We ran DSH on MgP2 (space group Pna21, no. 33) (in the HgP2 lattice) and found that its calculated band gap is 2.26 eV.
When FeRuSrB2 (space group I-4m2, no. 119) is calculated with PBEsol, the density of states within about 0.2 eV of the Fermi level is 0.601 states/eV per atom, the spin polarisation near the Fermi level is -18.27 % and the largest spin moment on one atom is 1.147 μB.
We ran LDA on Cu2Mg2Ca (space group I4/mmm, no. 139) and found that its lowest optical phonon at the zone centre (negative if imaginary) is 113.5 cm⁻¹.
We ran PBEsol on InGa2N2Sb (space group Cm, no. 8) and found that its mean distance from the In site to its 3 nearest neighbours is 2.233 Å.
When CoYF6 (space group R-3, no. 148) is calculated with PBEsol+DMFT, the largest lasting moment of a d shell in the paramagnet is 3.818 μB and the largest instantaneous moment of a d shell is 3.839 μB.
When Al2In2N3Sb (space group C2, no. 5) is calculated with PBEsol, the bulk modulus is 111 GPa.
We ran BLYP on MnFe2Co3 (space group P4/mmm) (+2.4% biaxial strain in the (110) plane, other dimensions held) and found that its density of states within about 0.2 eV of the Fermi level is 0.391 states/eV per atom, its spin polarisation near the Fermi level is -8.74 % and its largest spin moment on one atom is 3.245 μB.
We ran MACE-MPA-0 (machine-learned potential) on Ti3Zr3Ge2Sb (space group P-62m, no. 189) and found that its formation energy is -0.68 eV per atom.
When SrNaP (space group R-3m, no. 166) is calculated with MS2, the calculated band gap is 1.29 eV.
When Mg3BeSeS3 (space group Cm, no. 8) is calculated with PET-OMat-S (machine-learned potential), the shear modulus (Hill average) is 22.49 GPa, the Young's modulus (Hill average) is 59.59 GPa, the highest zone-centre vibration of the computed cell is 475.3 cm⁻¹, the Poisson's ratio (Hill average) is 0.325, the longitudinal speed of sound in a polycrystal is 5.935 km/s and the transverse speed of sound in a polycrystal is 3.022 km/s.
We ran r²SCAN on Bi2CdEu2 (space group Cmc21, no. 36) and found that its bulk modulus is 30 GPa.
We ran PBEsol on SrTiF6 (space group R-3m) (remark: doubtful) and found that its hole mass (harmonic mean over directions) is 2.825 m_e.
When YNaS2 (space group R-3m, no. 166) is calculated with r²SCAN, the volume is 22.6 Å³ per atom. Experiment gives it a volume of 22.49 Å³/atom (302 K, diffraction).
We ran r2SCAN+D3(BJ) on Mg2Ga2Se3Te2 (space group P-3m1) (remark: without LO-TO splitting) and found that its highest zone-center phonon frequency is 325 cm⁻¹.
We ran rev-vdW-DF2 on KNa2Au3SbP (space group R3m) (+1.6% biaxial strain in the (0001) plane) and found that its calculated band gap is 0.31 eV.
When α-GaN (under +6.75% shear between [1-100] and [11-20]) is calculated with r²SCAN, the calculated smallest direct gap is 2.114 eV. In experiments on unstrained GaN (P63mc), the band gap is 3.36 eV (bulk).
We ran GAM on Na2GeN2 (space group I4/mmm) (remark: doubtful) and found that its static dielectric constant is 9.4.
We ran PBEsol on V3Ti2S4Se6 (space group P3m1, no. 156) and found that its density of states within about 0.4 eV of the Fermi level is 0.591 states/eV per atom, its spin polarisation near the Fermi level is 22.32 % and its largest spin moment on one atom is 1.306 μB.
When Ta2TiSi2 (space group P4/mbm, no. 127) is calculated with PBEsol, the lowest optical phonon at the zone centre (negative if imaginary) is 99.40 cm⁻¹, the resistivity from phonons at 300 K (in the basal plane) is 28.56 μΩ cm, the resistivity from phonons at 300 K (along c) is 21.20 μΩ cm, the electron-phonon coupling constant λ is 0.160 and the electrons' mean free path at 300 K is 12.54 nm.
We ran r2SCAN+D3(BJ)-ATM on KSbO2 (space group C2/c, no. 15) (remark: doubtful: it includes the strain energy of another functional's geometry) and found that its formation energy is -1.69 eV per atom.
When BaSr2Ga (space group P4/mmm) is calculated with PBEsol, the elastic constant C13 is 9.52 GPa, the elastic constant C33 is 26.76 GPa, the elastic constant C44 is 10.82 GPa, the Drude plasma energy (mean over directions) is 2.838 eV, the Drude plasma energy (in the basal plane) is 3.140 eV and the Drude plasma energy (along c) is 2.109 eV.
When IrRuLaB2 (space group I-4m2, no. 119) is calculated with HSE06 (remark: without LO-TO splitting), the highest zone-center phonon frequency is 606 cm⁻¹.
We ran PBEsol on AlGa3BP5 (space group R3m, no. 160) and found that its hole mass (harmonic mean over directions) is 0.251 m_e.
We ran r²SCAN on Zn2HgBeMg2Te6 (space group C2, no. 5) and found that its static dielectric constant is 10.6.